First-principles data

Within DFT-PBEsol, the neutral Ti vacancy ($\mathrm{V_{Ti}}$) in tetragonal Ti$_{2}$TaGe$_{2}$ (P4/mbm, No. 127) (30-atom cell, chemical potentials of the pure elements) is found to have a formation energy E$_{f}$ of 3.30 eV.

The neutral In vacancy ($\mathrm{V_{In}}$) (site 4 of 4) in rhombohedral In$_{4}$Ga$_{2}$AlP$_{7}$ (R3m, No. 160) (cell size N$_{atoms}$ = 42) was studied in AM05 (remark: doubtful: the moment doesn't fit the electron count, so bands are partly filled on this k-mesh), where its net spin magnetic moment per cell equals 1.137 μB and its largest local magnetic moment (spin contribution) equals 0.531 μB.

Within DFT-HSE06, Au replacing Cu ($\mathrm{Au_{Cu}}$) (next to 4 Ag and 8 Al) in orthorhombic AgCu$_{3}$Al$_{12}$ (Fmmm, No. 69) (1 out of 6) is found to have a density of states within about 0.4 eV of the Fermi energy of 0.252 states/eV per atom.

Within DFT (LDA), N substituting for Si (site 2 of 4) in SnSi2 (P2/m) (1 in 16) (remark: doubtful: it includes the strain energy of another functional's geometry) is found to have a ΔE$_{sub}$ of 0.22 eV.

A neutral C vacancy in Hf4Ti2CN5 (P3m1) (48-atom cell) was studied in DFT-r2SCAN, where its density of states within about 0.4 eV of the Fermi energy equals 0.326 states/eV per atom.

The neutral Nb vacancy ($\mathrm{V_{Nb}}$) in hexagonal LaNbSi$_{3}$ (P6$_{3}$/mmc, No. 194) (30-atom cell, chemical potentials of the pure elements) was studied in DFT-HSE06 (remark: doubtful: it includes the strain energy of another functional's geometry), where its formation energy E$_{f}$ equals 3.59 eV.

Within DFT-HSE06, Pb2Ta2O7 (C2/m) is found to have a density ρ of 7.355 g/cc, an average nearest-neighbor distance ⟨d$_{NN}$⟩ of 1.972 angstrom, a cell length a of 6.639 angstrom, a b of 10.36 angstrom, a c-axis lattice parameter of 5.970 angstrom and a conventional unit cell angle β of 102.4 degrees.

Within rMS-RPBEl, HfNi6Si4 (P-6m2) (remark: doubtful: the average over energy may be far from the value at the Fermi level itself, and can even change the other way) is found to have a density of states within about 0.4 eV of the Fermi energy of 0.468 states/eV per atom.

A freestanding sheet of monoclinic MnNb$_{2}$S$_{6}$ (C2/m, No. 12) (1-layer slab) was studied in r²SCAN+rVV10 (remark: not the ground state), where its energy of cleavage equals 0.35 J/m².

tetragonal ZrPt$_{6}$Ag (P4/mmm, No. 123) was studied in DFT-HSE06, where its density of states within about 0.4 eV of the Fermi energy equals 0.633 states/eV per atom.

B replacing Ga ($\mathrm{B_{Ga}}$) (site 4 of 6) in monoclinic Ga$_{6}$N$_{3}$P$_{2}$As (Pm, No. 6) (1 out of 12) was studied in DFT-r2SCAN, where its ΔE$_{sub}$ equals 0.69 eV.

Re substituting for Zn in ZnTe (F-43m) (1 in 16) was studied in WC (remark: doubtful: it includes the strain energy of another functional's geometry), where its ΔE$_{sub}$ equals 5.30 eV.

Within vdW-DF3-opt1, Sb replacing Bi ($\mathrm{Sb_{Bi}}$) in orthorhombic LaSc$_{2}$BiO$_{6}$ (Pmm2, No. 25) (1 out of 4) is found to have a ΔE$_{sub}$ of -0.10 eV.

Li6Be3Si2Ge (Imm2) was studied in DFT-PBEsol (remark: doubtful: the gap is so narrow that the bands may be inverted), where its m$_{h}$* (harmonic average over directions) equals 0.112 mₑ.

Within HISS, rhombohedral BaMg$_{2}$Au (11-20) (R3m, No. 160) (thickness t = 9.6 Å) (remark: doubtful: it includes the strain energy of another functional's geometry) is found to have a γ$_{surf}$ of 0.61 J/m².

monoclinic ZnCd$_{3}$Hg$_{6}$S$_{2}$Te$_{8}$ (Cm, No. 8) was studied in Stillinger-Weber (force field), where its mean atomic volume equals 31.2 Å^3/atom.

tetragonal Ta$_{4}$WRu (110) (P4/mmm, No. 123) (thickness t = 6.8 Å) was studied in DFT-HSE06, where its E$_{vac}$ − E$_{F}$ equals 4.72 eV.

rhombohedral MgPb$_{4}$S$_{2}$Se$_{3}$ (R3m, No. 160) was studied in PET-OMat-S (machine-learned potential), where its ΔE$_{f}$ equals -0.68 eV atom⁻¹.

Within DFT (LDA), Sn substituting for As in Ba2As (I4/mmm) (1 in 10) (remark: doubtful: it includes the strain energy of another functional's geometry) is found to have a ΔE$_{sub}$ of 1.22 eV.

monoclinic Sc$_{3}$Hf$_{2}$NbN$_{6}$ (010) (C2/m, No. 12) (thickness t = 9.4 Å) was studied in DFT-r2SCAN, where its density of states within about 0.2 eV of the Fermi energy equals 0.572 states/eV per atom.

Within TPSS, P replacing N ($\mathrm{P_{N}}$) (site 2 of 6) in trigonal ScGaAl$_{4}$N$_{6}$ (P3m1, No. 156) (1 out of 24) (remark: doubtful: it includes the strain energy of another functional's geometry) is found to have a ΔE$_{sub}$ of 3.87 eV.

Within DFT-r2SCAN, alpha-yttrium fluorosulfide (P4/nmm, No. 129) is found to have a mean atomic volume of 16.2 Å^3/atom. In experiments on YSF (P63/mmc), the volume is 19.88 Å³/atom (diffraction).

hexagonal Y$_{3}$Pt$_{2}$AgIn$_{3}$ (10-10) (P-62m, No. 189) (thickness t = 20.0 Å) was studied in DFT-PBEsol, where its E$_{vac}$ − E$_{F}$ equals 3.52 eV.

tetragonal LaPtAs (110) (I4$_{1}$md, No. 109) (thickness t = 4.5 Å) was studied in DFT-PBEsol, where its density of states within about 0.2 eV of the Fermi energy equals 0.666 states/eV per atom.

Within BEEF-vdW, Rh replacing Mo ($\mathrm{Rh_{Mo}}$) in γ-molybdenum monocarbide (P-6m2, No. 187) (1 out of 18) (remark: doubtful: it includes the strain energy of another functional's geometry) is found to have a ΔE$_{sub}$ of 1.87 eV.

Within MS-PBEl, the neutral Ru vacancy ($\mathrm{Vac_{Ru}}$) in cubic V$_{6}$RuPd (Pm-3, No. 200) (32-atom cell, chemical potentials of the pure elements) (remark: doubtful: it includes the strain energy of another functional's geometry) is found to have a formation energy E$_{f}$ of 4.63 eV.

Pd substituting for Ni in La4Pt3Ni (Pmm2) (1 in 4) was studied in r²SCAN+rVV10, where its density of states within about 0.4 eV of the Fermi energy equals 0.717 states/eV per atom.

Within optB86b-vdW, Ti2TaSi6 (C222) (remark: doubtful: it includes the strain energy of another functional's geometry) is found to have a ΔE$_{f}$ of -0.54 eV atom⁻¹.

Within DFT-r2SCAN, β-LiSn is found to have a cell length a of 4.433 angstrom, a c-axis lattice parameter of 25.72 angstrom, a density ρ of 4.954 g/cc, an average nearest-neighbor distance ⟨d$_{NN}$⟩ of 2.984 angstrom and a shortest interatomic distance d$_{min}$ of 2.932 angstrom. In the lab, it shows a = 4.387, c = 25.511 Å (experimental cell quoted from ICSD 107516).

hexagonal CaMg$_{6}$Y$_{2}$ (11-20) (P6/mmm, No. 191) (thickness t = 13.5 Å) was studied in rVV10, where its density of states within about 0.2 eV of the Fermi energy equals 1.121 states/eV per atom.

Within DFT-r2SCAN, a neutral Nb-on-Se antisite defect ($\mathrm{Nb_{Se}}$) (site 2 of 3) in a sheet of Nb$_{2}$Mo$_{3}$S$_{7}$Se$_{3}$ (30-atom cell, chemical potentials of the pure elements) is found to have a formation energy E$_{f}$ of 3.09 eV.

Within PET-OMat-S (machine-learned potential), Ti replacing Cr ($\mathrm{Ti_{Cr}}$) in CuAl2-type dichromium boride (1 out of 16) is found to have a ΔE$_{sub}$ of -0.12 eV.